| Formula | Space group | System | Functional | Remark | Result | experiment |
|---|---|---|---|---|---|---|
| AgTa | P4/nmm, tetragonal | - | HSEsol | - | average DOS within approximately ±0.2 eV of the Fermi level 0.674 states/eV per atom; average vF 4.916 10⁵ m/s | - |
| krypton | P63/mmc, hexagonal | - | rVV10 | - | calculated energy band gap 6.76 eV | Kr (solid, Fm-3m): band gap = 11.6 eV (single crystal) |
| PbAgLa | P63mc, hexagonal | - | PBEsol | - | average DOS within approximately ±0.2 eV of the Fermi level 0.194 states/eV per atom; GH 36.59 GPa; Hill-averaged Young's modulus 92.73 GPa; stiffness matrix element C11 124.0 GPa; stiffness matrix element C12 60.56 GPa; stiffness matrix element C13 39.15 GPa | - |
| Sr2Pd3ZnGe4 | P-4m2 | +1% uniaxial strain along [001] | AM05 | - | calculated energy band gap 0.00 eV | - |
| Ag4SnSb | P4mm | - | PBEsol | - | frequency of the lowest Γ-point optical mode (negative values denote imaginary frequencies) 48.01 1/cm | - |
| GaZnCuIr | I-4m2, tetragonal | - | r²SCAN | - | volume 13.3 Å³ per atom | - |
| W3TaS4Se4 | Imm2, orthorhombic | - | optB88-vdW | - | average DOS within approximately ±0.4 eV of the Fermi level 0.281 states/eV per atom | - |
| Y2OS2 | P4/nmm, tetragonal | - | HISS | - | calculated smallest valence-to-conduction band gap at the same k-point 0.911 eV | - |
| Hf2Ga3 | Cmcm | - | PET-OMat-S (machine-learned potential) | - | formation enthalpy -0.37 eV per atom | - |
| C2H6S2 | P212121, orthorhombic | +4.5% shear strain between [100] and [010] | PBEsol+D3 | - | effective mass of electrons 1.37 m_e | - |
| Rh3CuAl4 | Pmmm | - | MS-PBEl | doubtful: it includes the strain energy of another functional's geometry | formation enthalpy -0.94 eV per atom | - |
| Co2VTa | P21/m, monoclinic | - | PBEsol | - | formation enthalpy -0.18 eV per atom | - |
| hexagonal calcium hydride | - | started as Cmcm | B3PW91 | - | calculated smallest valence-to-conduction band gap at the same k-point 3.864 eV; median optical transition energy 6.903 eV; relative total energy (P63/mmc phase taken as zero) 0.00 meV per atom | - |
| Al2CuAg2 | I4/mmm, tetragonal | - | PBEsol | - | frequency of the lowest Γ-point optical mode (negative values denote imaginary frequencies) 90.32 1/cm | - |
| Fe3Sn | P63/mmc | +0.5% uniaxial strain along [1-100] | r²SCAN | - | average DOS within approximately ±0.2 eV of the Fermi level 0.528 states/eV per atom; spin polarization near EF -30.15 %; maximum atom-resolved spin moment 2.615 Bohr magnetons | unstrained Fe3Sn (P63/mmc): ordered moment = 2.2 μB (for Fe, saturation magnetisation) |
| TaS2 | R-3m | - | HSE12 | - | calculated energy band gap 0.00 eV | - |
| SnHg2S2Te | I4/mmm, tetragonal | - | PET-MAD-S 1.6 (machine-learned potential) | without LO-TO splitting | highest optical phonon frequency at Γ 265 1/cm | - |
| sodium antimonite | C2/c, monoclinic | - | HSE06 | doubtful: it relaxed to a cell whose proportions differ from the given one's by over 8% | formation enthalpy -1.52 eV per atom | - |
| PuCsCO5 | P63/mmc, hexagonal | - | HSE06 | - | calculated energy band gap 4.45 eV | - |
| PtIn4 | Im-3m | - | HSEsol | - | stiffness matrix element C11 112.9 GPa; stiffness matrix element C12 55.52 GPa; stiffness matrix element C44 26.41 GPa | - |
| Zn4CsSb2As | P4/mmm, tetragonal | - | PBEsol | - | bulk modulus B0 31 GPa | - |
| Ir4Fe5 | I4/mmm, tetragonal | - | PBEsol | not the ground state | bulk modulus B0 241 GPa | - |
| V2PdAsTe | P21/m, monoclinic | - | SevenNet-0 (machine-learned potential) | - | bulk modulus B0 84 GPa | - |
| C5H8BrIN2OTe | P-1, triclinic | - | HSE06+D3(BJ) | - | volume 13.5 Å³ per atom | - |
| CuAg2AsS4 | Aem2, orthorhombic | - | MACE-MPA-0 (machine-learned potential) | - | formation enthalpy -0.06 eV per atom | - |
| COS | R3m | - | HSE06+D3 | - | calculated smallest valence-to-conduction band gap at the same k-point 6.372 eV | - |
| TaAgLi2SeS3 | Cc, monoclinic | - | r²SCAN | - | reciprocal of the direction-averaged inverse hole effective mass 1.221 m_e | - |
| SnPtCd | F-43m, cubic | - | PBEsol | - | volume 21.3 Å³ per atom | - |
| HfCuGe | P63/mmc | - | HSE06 | - | average DOS within approximately ±0.2 eV of the Fermi level 0.297 states/eV per atom | - |
| CaNiSn | P4/nmm | - | PBEsol | - | volume 21.8 Å³ per atom | - |
| plutonium(III) oxysulfide | P-3m1, trigonal | +0.8% uniaxial strain along [0001] | MACE-MPA-0 (machine-learned potential) | without LO-TO splitting | highest optical phonon frequency at Γ 347 1/cm | - |
| MoNiH6 | R-3m, rhombohedral | - | r²SCAN | - | ρ_calc 5.854 g/cc; mean nearest-neighbour distance 1.624 angstrom; lattice parameter a 3.594 angstrom; c-axis length 12.22 angstrom; mean bond length between the H site and its 2 nearest neighbours 1.613 angstrom | - |